Calculated properties

RbCrVCl$_6$ [P-31c] was studied in v2-sregTM, where its highest spin moment of any atom equals 3.040 Bohr magnetons.
MoAsF6 [R-3] was studied in r²SCAN, where its highest spin moment of any atom equals 2.587 Bohr magnetons and its median optical transition energy E$_{med}$ equals 8.458 eV.
Within mBEEF, lead iron tantalate [Pmm2] (-1% [001] uniaxial strain) (remark: not the ground state) is found to have a highest spin moment of any atom of 4.142 Bohr magnetons. Experiment gives unstrained Pb2FeTaO6 (alloy, R3m) an ordered moment of 3.08 μB (for Fe, 10 K, neutron powder diffraction).
Within r²SCAN, Ba3HfMn2O9 [P3m1] is found to have a highest spin moment of any atom of 2.762 Bohr magnetons.
Within HSE12s, Pb2RuTaO6 [P4/mmm] (+2% biaxial strain in the (110) plane) is found to have a highest spin moment of any atom of 0.833 Bohr magnetons.
GeTiSe$_3$ [R-3] was studied in HSE06+D3(BJ) (remark: doubtful: a missing or small moment may come from starting with too little spin, or none), where its highest spin moment of any atom equals 0.006 Bohr magnetons.
Within GGA-PBEsol, BaLa$_2$FeS$_5$ [I4/mcm] (in the ferromagnetic phase) is found to have a highest spin moment of any atom of 3.013 Bohr magnetons.
Within HISS, Ti$_2$Fe$_2$Ir$_2$SnAl [P-4m2] (-1% [110] uniaxial strain) (remark: doubtful: the cells may be in different spin or electronic states, so their differences needn't come from the stated change) is found to have a highest spin moment of any atom of 0.927 Bohr magnetons, an energy difference ΔE with respect to the unstrained lattice of -3.969 meV/atom and a σ$_{uniaxial}$ (tensile > 0) of -4.196 GPa.
VCdBr$_4$ [C2/m] (magnetic ordering: UUD) was studied in DSH, where its highest spin moment of any atom equals 2.721 Bohr magnetons.
Co$_2$SbPO$_6$ [Cmcm] was studied in r²SCAN (remark: not the ground state), where its highest spin moment of any atom equals 2.704 Bohr magnetons.
Within optB88-vdW+U+SOC, Ba$_2$UCu$_2$S$_5$ [C2/m] is found to have a highest spin moment of any atom of 1.709 Bohr magnetons and a maximum absolute site-resolved orbital moment m$_{orb}$ of 1.888 Bohr magnetons.
Within GGA-PBEsol, FeCuAl [P4/nmm] (parallel spin configuration) is found to have a highest spin moment of any atom of 1.959 Bohr magnetons, a density of states within about 0.4 eV of the Fermi energy of 0.522 states/eV per atom and a degree of spin polarisation around E$_F$ of -1.77 %.